## rock-salt InAs (Fm-3m)
GFN1-xTB (tight binding) results
volume: 20 Å³ per atom
observed: InAs (F-43m): volume 27.79 Å³/atom (diffraction)

## ordered AlP₀.₆As₀.₄ (I4̄m2, tetragonal)
DFT (r2SCAN) results
remark: without LO-TO splitting
highest zone-center phonon frequency: 470 cm⁻¹